crystal & space group & case & method & result & observed \\
\hline
Al$_{9}$Ni$_{2}$Sr & P6/mmm, no. 191 & - & r2SCAN & magnetic moment 0.00 μB/atom & - \\
CrTaSi & Pnma, no. 62 & - & HSE06 & HSE06 band gap 0.00 eV & - \\
CrLa$_{2}$O$_{6}$ & I$\bar{4}$2m, no. 121 & - & PBE & mass per unit volume 4.90 g/cm3; energy above the convex hull of competing phases 35 meV atom⁻¹; cohesive energy 6.28 eV per atom & - \\
Lu3NCl6 & C2/m & - & r²SCAN+rVV10 & magnetic moment 0.00 μB/atom & - \\
antiperovskite SnCo$_{3}$C & - & - & PBEsol & magnetic moment 0.29 μB/atom & - \\
YCs$_{3}$F$_{6}$ & R$\bar{3}$, no. 148 & - & r2SCAN & mass per unit volume 4.18 g/cm3; cohesive energy 4.71 eV per atom & - \\
LiMn2O2(PO4) & P-1 & element: Li & r²SCAN+U & energy above the convex hull with all lithium removed 92 meV atom⁻¹ & - \\
Pt$_{2}$EuSrP$_{2}$ & P$\bar{3}$m1, no. 164 & - & r2SCAN & E$_{form}$ -1.29 eV per atom & - \\
Sb$_{2}$N$_{2}$H$_{6}$Cl$_{10}$ & P1, no. 1 & - & r²SCAN+D4 & volume per atom 20.9 Å³/atom & - \\
willemite-II silicon nitride & - & - & PBE & magnetic moment 0.00 μB/atom & - \\
SnGeS$_{2}$ & P6$_{3}$mc, no. 186 & - & HSE06 & calculated smallest valence-to-conduction band separation at the same k-point 1.46 eV; calculated SOC-corrected band gap 0.75 eV & - \\
FeBaO$_{3}$ & R3m, no. 160 & - & r²SCAN+U & largest atom-resolved magnetic moment 3.77 μB; magnetisation μ$_{0M}$ 0.00 T; magnetic energy difference ΔE = E$_{other}$ − E$_{FM}$ (lowest-energy other order) -63 meV per magnetic atom & FeBaO3 (cubic perovskite, Pm-3m): saturation moment per atom = 0.7 μB (powder, in a saturating field, magnetisation) \\
FeScC & P$\bar{6}$2m, no. 189 & - & PBE & G-modulus 120 GPa; elastic modulus (E) 301 GPa & - \\
CoFeZr$_{2}$Sb$_{2}$ & P$\bar{4}$m2, no. 115 & j: 0.41, double counting: fixed, kelvin: 600 & PBEsol+DMFT at 600 K with J = 0.41 eV and a fixed double counting, paramagnetic & PM-state E$_{gap}$ (DMFT) 0.0 eV; DMFT mass enhancement 1.5; Sommerfeld coefficient γ per formula unit from DMFT 21.3 mJ/(mol K²); largest dynamically screened local magnetic moment along a single axis in the paramagnetic phase (DMFT) 0.6 μB; maximum instantaneous local moment along a single axis (DMFT) 1.65 μB & - \\
NbHfSr$_{2}$O$_{6}$ & P2$_{1}$/c, no. 14 & bands: r2scan, kelvin: 600 & r²SCAN+DMFT on the frontier bands at 600 K, paramagnetic & long-lived local moment along one axis from paramagnetic DMFT on the frontier bands 1 μB & - \\
sodium tetrachlorozincate & I$\bar{4}$, no. 82 & - & r²SCANh & calculated energy band gap 5.96 eV & - \\